First-principles data

Crystal & Space group & Case & measured & Method & Remark & Theoretical energy band gap [eV] \\
\hline
Rh2O3(II)-type gallium(III) oxide & - & - & Ga2O3 (C2/m): band gap = 4.98 eV & PBE0 & - & 5.0 \\
Ti2Rh2Co2ZnAl & Imma, no. 74 & - & - & HSE03 & - & 0.0 \\
Lu2S3 & Pnma & -1% uniaxial strain along [001] & unstrained Lu2S3 (R-3c): band gap = 3.2 eV & HSE06 & - & 1.5 \\
manganese(II) nitride (Mn3N2) & I4/mmm, no. 139 & uniaxially strained by -3% along [001] & - & PBEsol & not the ground state & 0.0 \\
silver thiophosphate (Ag3PS4) & Pmn21, no. 31 & strained +6.75% in shear between [001] and [010] & unstrained Ag3PS4 (Pmn21): band gap = 2.43 eV (powder, diffuse reflectance) & HSE06 & - & 2.3 \\
MgPbP2 & I-42d, no. 122 & - & - & LDA & - & 0.4 \\
HfTa2VC3 & R3m, no. 160 & -2% biaxial strain parallel to (0001) & - & BEEF-vdW & - & 0.0 \\
ZrNi2Zn3 & P6/mmm & - & - & r²SCAN & - & 0.0 \\
Hg4ZnSeTe4 & R3m, no. 160 & in the unit cell of Cd4ZnSeTe4 & - & mBEEF & - & 0.0 \\
copper(II) hexafluorozirconate (CuZrF6) & P-3, no. 147 & - & - & PBEsol & - & 0.0 \\
cadmium metaniobate (CdNb2O6) & C2/m, no. 12 & -2.4% biaxial strain parallel to (001) & - & HSE06 & - & 4.9 \\
RuCo3Pt2Ni2 & P-4m2, no. 115 & pressure: 4 GPa & - & LDA & - & 0.0 \\
Ba6ZrO8 & Fm-3m, no. 225 & - & - & WC & - & 2.6 \\
Sc2BC2 & I4/mmm & - & - & r²SCAN & - & 0.0 \\
LaScAl2O6 & P4/mmm, no. 123 & - & - & mBJ & - & 2.7 \\
OsNi6Cu & P4/mmm & - & - & HSE06 & - & 0.0 \\
TaMnSe5 & P21/m, no. 11 & alternating spin-up and spin-down (010) planes & - & r2SCAN+rVV10 & - & 0.0 \\
CdMoN2 & P63mc, no. 186 & uniaxially strained by -1% along [0001] & - & HSE06 & - & 0.0 \\
triiron boride (Fe3B) & Pnma, no. 62 & uniaxially strained by +0.5% along [001] & - & HSE06 & - & 0.0 \\
K4Sn4As2SbP & Cm, no. 8 & - & - & HSE12 & - & 1.1 \\
Al5P2AsSb2 & I-4m2 & - & - & HSE06 & - & 1.4 \\
BaGa2B2S7 & R32, no. 155 & - & - & SCAN0 & - & 3.8 \\
K2BaMnV2O8 & P-3m1, no. 164 & +1% biaxial strain parallel to (11-20) & - & HSE06 & - & 3.9 \\
MgLa2C2 & I4/mmm, no. 139 & - & - & WC & - & 0.0 \\